Simulation summary

CaBi2O4 (C2/m) by hybrid DFT (HSE06) -> calculated direct gap Eg,dir 3.197 eV
τ-MnAl (P4/mmm), Ta substituting for Mn, 1 in 16 by r2SCAN+rVV10 (remark: doubtful) -> M_tot per cell 40.37 μ_B
monoclinic thiodithiazyl dichloride (P21), sheet, 3-layer stack by rVV10 -> electron effective mass 1.09 m_0
Nb2WSi6 (C222) by DFT (PBEsol) -> calculated bandgap 0.00 eV
rhombohedral ordered YTe0.5S0.5(11-20) slab (R3m), d_slab = 7.9 Å by r2SCAN+rVV10 -> electron work function 3.29 eV
tetragonal ordered SrPd2Ge1.5Si0.5 (P-4m2) by hybrid DFT (HSE06) -> density of states N(E) averaged over approximately EF ± 0.4 eV 0.413 states/eV per atom
monoclinic lead titanate (C2/m) by DFT (r2SCAN) -> atomic volume 14.0 Å³ per atom; vs measured: PbTiO3 (P4mm): volume 12.63 Å³/atom (diffraction)
cubic ordered MgZn0.75Cd0.25LaIn (P-43m) by DFT (PBEsol) -> atomic volume 24.1 Å³ per atom
Cs4CrTe4 (I-42m), (110) surface, 15.9 Å film by DFT (PBEsol) -> E_vac − E_CBM 3.00 eV
tetragonal SrNbO3, neutral interstitial hydrogen, 30-atom supercell by MS-B86bl -> density of states N(E) averaged over approximately EF ± 0.4 eV 0.236 states/eV per atom
tetragonal Rb2ZrCl4Br2 (I4/m) by hybrid DFT (HSE06) -> ΔHf -2.03 eV per atom
monoclinic TiNbWAl9 (Cm), tantalum on the niobium site, 1 out of 5 by DFT (PBEsol) -> energy of substitution 0.42 eV
triclinic BaSnNb2O8 (P-1), neutral oxygen monovacancy (site 2 of 3), 36-atom supercell by hybrid DFT (HSE06) -> calculated maximum bandgap in the neighbourhood of the Fermi energy 3.438 eV, calculated highest occupied to lowest unoccupied eigenvalue gap 2.219 eV
tetragonal LaTiGe (P4/nmm) by DFT (r2SCAN) -> density of states N(E) averaged over approximately EF ± 0.2 eV 0.822 states/eV per atom, spin polarisation of the electronic states near the Fermi level -22.22 %, maximum local spin moment 0.748 μ_B
thenardite-type cadmium orthosilicate(001) slab, d_slab = 14.8 Å by hybrid DFT (HSE06) -> E_vac − E_CBM 4.75 eV
rhombohedral ZnAl4As4Se(11-20) slab (R3m), d_slab = 6.0 Å by sX-LDA -> calculated bandgap 0.77 eV